First-principles data

Zn3TeO6 (R3), -2.4% biaxial strain in the (0001) plane by HSE06@PBE => calculated direct band gap 3.183 eV
Ga₂AlBP₄ (No. 8) by B3LYP => calculated direct band gap 2.577 eV
Zr₃Ge₃N₈ (No. 146) by PBE => calculated direct band gap 2.386 eV
perite PbBiO₂Cl by HSE06 => calculated direct band gap 3.109 eV; vs expt.: optical gap = 2.45 eV (at an unstated temperature, by diffuse reflectance, on a powder)
KNbO₃ (No. 99), +0.8% uniaxial strain along [100] by HSE06 => calculated direct band gap 3.760 eV
wurtzite ZnTe (P63mc) by AM05 => calculated direct band gap 1.324 eV; vs expt.: ZnTe (P63mc): band gap = 2.3 eV (nanostructure, micro-photoluminescence of single nanowires at room temperature)
InBAl₂N₄ (No. 156) by HSE06 => calculated direct band gap 2.315 eV
Mg₃F₂Br₄ (No. 139), +2.4% biaxial strain in the (001) plane by HSE06@PBE => calculated direct band gap 4.407 eV